At the GGA-PBEsol level, KLi2IrH6 (space group P-3m1, #164) (remark: without LO-TO splitting) shows a highest optical phonon frequency at Γ of 2057 cm^-1.
According to r²SCAN, MnCoSn (space group I4mm, #107) (remark: without LO-TO splitting) has a highest optical phonon frequency at Γ of 242 cm^-1.
At the r²SCAN level, hexagonal close-packed Ru ((0001) plane strained biaxially by -0.8%) (remark: without LO-TO splitting) shows a highest optical phonon frequency at Γ of 257 cm^-1.
At the SevenNet-l3i5 (machine-learned potential) level, MoIrNi (space group P21/m, #11) (remark: doubtful: it relaxed to a cell whose proportions differ from the given one's by over 8%; without LO-TO splitting) shows a highest optical phonon frequency at Γ of 218 cm^-1.
At the PET-OMat-S (machine-learned potential) level, Sc2In3B2N7 (space group I4mm, #107) (remark: without LO-TO splitting) shows a highest optical phonon frequency at Γ of 1097 cm^-1.
At the MACE-MPA-0 (machine-learned potential) level, CdCuO2 (space group I-42d, #122) (remark: without LO-TO splitting) shows a highest optical phonon frequency at Γ of 429 cm^-1.
At the EAM (force field) level, CuNiAl (space group P3m1, #156) (remark: without LO-TO splitting) shows a highest optical phonon frequency at Γ of 300 cm^-1.
Measurements on unstrained FeS2 (pyrite, cubic, Pa-3) find a highest zone-centre phonon of 430 cm⁻¹ (single crystal, 300 K, micro-Raman). At the MACE-MPA-0 (machine-learned potential) level, FeS2 (space group Pnnm, #58) (in the unit cell of FeSe2) (remark: without LO-TO splitting) shows a highest optical phonon frequency at Γ of 249 cm^-1.